formula, space group, experiment, functional, remark, result
O9Ta2V4, "P-3c1, No. 165", -, HSE06, -, computed Eg^dir 2.54 eV; volumetric mass density 7.07 g/cm^3; signed distance to the hull of all other phases (positive above) -16 meV atom⁻¹
CdZn3S4, I-42m, "Cd0.25Zn0.75S (alloy, P63mc): band gap = 3.2 eV (film, optical absorption)", HSE06, -, computed Eg^dir 2.95 eV; computed E_gap with SO coupling 2.92 eV
Be3CrO6, "P-42_1m, No. 113", -, HSE06, -, computed Eg^dir 4.06 eV
H2InO4Tl, "P2_1/c, No. 14", -, HSE06+D3, -, computed Eg^dir 1.97 eV; computed E_gap with SO coupling 1.91 eV; volumetric mass density 7.71 g/cm^3; signed distance to the hull of all other phases (positive above) 9 meV atom⁻¹
α-quartz germanium dioxide, "P3_121, No. 152", "band gap = 6.6 eV (hexagonal, quartz type), density = 4.228 g/cm³ (α-quartz type, 298 K)", HSE06, -, computed Eg^dir 5.58 eV; volumetric mass density 4.11 g/cm^3
ordered Ba0.5Ca0.5TiO3, "C2/c, No. 15", -, HSE06, -, computed Eg^dir 5.96 eV; computed E_gap with SO coupling 5.91 eV; volumetric mass density 3.92 g/cm^3; signed distance to the hull of all other phases (positive above) 8 meV atom⁻¹
Mg3S4V, "P-3m1, No. 164", -, HSE06, -, computed Eg^dir 2.80 eV
ordered BeTe0.5Se0.5, "Pna2_1, No. 33", -, HSE06+D3, -, computed Eg^dir 3.38 eV; computed E_gap with SO coupling 3.01 eV; volumetric mass density 4.99 g/cm^3; signed distance to the hull of all other phases (positive above) 29 meV atom⁻¹
Cu3SeTe3V, "R3m, No. 160", -, HSE06, -, computed Eg^dir 1.46 eV; computed E_gap with SO coupling 0.99 eV
TmCuO2, P63/mmc, -, HSE06, 4f levels left out, computed Eg^dir 4.11 eV; computed E_gap with SO coupling 3.96 eV
Al2Ba2O8Si2Te, "R-3, No. 148", -, HSE06, -, computed Eg^dir 3.90 eV; computed E_gap with SO coupling 3.67 eV
strontium peroxide (SrO2), "I4/mmm, No. 139", -, r2SCAN+rVV10, -, computed Eg^dir 3.41 eV
LiO3Pa, "R-3, No. 148", -, HSE06, -, computed Eg^dir 5.14 eV
As4BeSi2Zn, "P-42c, No. 112", -, HSE06, -, computed Eg^dir 1.58 eV; computed E_gap with SO coupling 1.18 eV
ScSb5O14, P-1, -, HSE06, -, computed Eg^dir 2.91 eV
KBaScMoO6, P63mc, -, r²SCAN, -, computed Eg^dir 2.38 eV
calcium hydride (CaH2), "P4_2/mnm, No. 136", "CaH2 (distorted PbCl2 type, Pnma): density = 1.9 g/cm³", HSE06, -, computed Eg^dir 4.08 eV; volumetric mass density 1.48 g/cm^3; signed distance to the hull of all other phases (positive above) 110 meV atom⁻¹
Ba2Sc2(B2O5)(BO3)2, P21/c, -, HSE06, -, computed Eg^dir 6.07 eV
Ba6Sr4V6O25, P1, -, HSE06, -, computed Eg^dir 3.73 eV
HgF2·H2O, P21, -, r2SCAN+rVV10, -, computed Eg^dir 2.32 eV
BaAu2O4, Cmmm, -, HSE06, -, computed Eg^dir 3.37 eV; computed E_gap with SO coupling 3.04 eV
MgNiO10Ti3Zr, "P-1, No. 2", -, HSE06, -, computed Eg^dir 4.02 eV; volumetric mass density 4.57 g/cm^3; signed distance to the hull of all other phases (positive above) 62 meV atom⁻¹
CaGaSe4Y, "Pnma, No. 62", -, HSE06, -, computed Eg^dir 2.93 eV; computed E_gap with SO coupling 2.60 eV
O22Ta7Y3, "P-31c, No. 163", -, HSE06, -, computed Eg^dir 5.53 eV; volumetric mass density 7.53 g/cm^3; signed distance to the hull of all other phases (positive above) 3 meV atom⁻¹